Simulation summary

Experiment gives Cu3As2O8 (P21/c) a volume of 11.37 Å³/atom (diffraction). Within PET-OMat-S (machine-learned potential), triclinic Cu₃As₂O₈ (P1̄) (remark: not the ground state) is found to have a V/N of 12.9 A^3/atom.
1T-silicon ditelluride (uniaxial [11̄00] strain of +1.2%) was studied in r²SCAN+D3(BJ), where its V/N equals 27.9 A^3/atom.